DFT results

* PdSeS (100) (Pca21, orthorhombic), 11.6 Å film: DFT (PBEsol) work function 4.7 eV
* ordered Sb2S0.5SeTe1.5, Br_Se (6-fold site) in a sheet, 1 in 4: DFT (PBE) (remark: doubtful) work function 4.2 eV
* PdAg2 (100) (C2/m, monoclinic), 8.5 Å film: DFT (PBEsol) work function 4.6 eV
* TiSi (100) (Cmmm, orthorhombic), 3.6 Å film: DFT (PBE) work function 3.7 eV
* HfSn (001) (P213, cubic), 8.4 Å film: DFT (PBEsol) work function 4.0 eV
* TiHfCN (R3m), (11-20) surface, 4.7 Å film: DFT (PBEsol) work function 3.6 eV
* MoReS4 (Cm, monoclinic), 2D form, 1 layer: DFT (PBE) work function 4.5 eV
* fluorite-type ScH2 (Fm-3m), (110) surface, 8.4 Å film: r2SCAN meta-GGA work function 2.1 eV
* ordered CdS0.5Se0.5 (110) (P4/mmm, tetragonal), 8.3 Å film: DFT-LDA work function 5.3 eV
* rock-salt TaC (Fm-3m), (110) surface, 4.7 Å film: DFT (PBEsol) work function 4.3 eV [observed: TaC (Fm-3m): work function = 3.93 eV (298 K)]
* FeB-type HfSi (001), 5.2 Å film: DFT-LDA work function 4.4 eV
* RbFe2As2 (101) (I4/mmm, tetragonal), 3.6 Å film: DFT (PBEsol) work function 4.2 eV
* CuBr2, neutral V_Br in a sheet, 36-atom cell: PBE+D3(BJ) (remark: doubtful: the cells may be in different spin or electronic states, so their differences needn't come from the stated change) work function 5.7 eV
* TiSnSSe3 (Pm), sheet, 1 layer: PBE+D3(BJ) work function 5.6 eV
* Co, (0001)-oriented slab, about 12 Å thick, with Pd for the outermost Co: DFT (PBEsol) work function 5.2 eV
* PtPI (P3m1, trigonal), 2D form, 2 layers: PBE+D3(BJ) (remark: doubtful) work function 4.1 eV
* Rh (111), 10.9 Å film: rev-vdW-DF2 work function 5.5 eV [observed: work function = 5.46 eV (single crystal, (111) face, recommended value from a review of measurements)]
* Nb2SC MAX phase (11-20) (P63/mmc, hexagonal), 6.5 Å film: r2SCAN meta-GGA work function 4.0 eV
* ordered W0.5Mo0.5Si2 (100) (C2/m, monoclinic), 15.7 Å film: DFT (PBEsol) work function 4.5 eV
* NbVO4 (110) (I41md, tetragonal), 7.0 Å film: r2SCAN meta-GGA work function 5.5 eV
* CoAl2 (11-20) (P-3m1, trigonal), 5.5 Å film: DFT-LDA (remark: doubtful) work function 4.4 eV
* C40 NbSi2 (P6222), (0001) surface, 8.8 Å film: DFT (PBEsol) work function 4.1 eV [observed: NbSi2 (P6222): work function = 4.34 eV]
* W2GeSi3 (Imma), (001) surface, 12.0 Å film: DFT (PBE) work function 4.5 eV
* WGe2 (100) (I4/mmm, tetragonal), 5.0 Å film: r2SCAN+rVV10 work function 4.9 eV
* ZrWC2 (11-20) (P-6m2, hexagonal), 4.6 Å film: r2SCAN meta-GGA work function 3.7 eV
* B20 NiSi (001) (P213, cubic), 4.5 Å film: DFT (PBEsol) work function 4.8 eV [observed: NiSi (Pnma): work function = 4.82 eV]
* TiCoCuAl (Pmm2), (110) surface, 8.7 Å film: DFT-LDA work function 4.6 eV
* W2MoSi6 (001) (C222, orthorhombic), 6.6 Å film: DFT (PBEsol) work function 4.4 eV
* ZrRuP (010) (Pnma, orthorhombic), 3.9 Å film: DFT (PBEsol) work function 4.1 eV
* VPtNi (010) (Imm2, orthorhombic), 7.3 Å film: DFT (PBEsol) work function 4.6 eV
* NbWO4, (010)-oriented slab, about 11 Å thick ({110} on the underlying tetragonal axes), with S for the outermost O: DFT (PBE) work function 4.4 eV
* NiH, (001)-oriented slab, about 11 Å thick: DFT (PBEsol) work function 4.9 eV